{"formula": "Cd₃SeTe₂", "sg": "P3̄m1", "xc": "r2SCAN", "ρ [g cm⁻³]": 7.034, "average nearest-neighbour interatomic distance [Å]": 2.957, "a-axis lattice constant [Å]": 4.197, "lattice parameter c [Å]": 10.39, "Cd-site bond length averaged over the 6 nearest neighbours [Å]": 2.980}
{"formula": "purple plague (AuAl₂)", "sg": "Fm3̄m", "case": "under uniaxial strain of +1.6% in the [001] direction, other dimensions fixed", "xc": "EAM (force field)", "remark": "without LO-TO splitting", "top zone-centre optical mode [cm-1]": 188}
{"formula": "niobium (Nb)", "xc": "optB88-vdW", "volume [Å³/atom]": 18.1, "measured": "volume = 18.07 Å³/atom (diffraction)"}
{"formula": "AlIn₂NSb₂", "sg": "I4̄m2", "xc": "r2SCAN", "remark": "doubtful: it includes the strain energy of another functional's geometry", "heat of formation [eV/atom]": 0.05}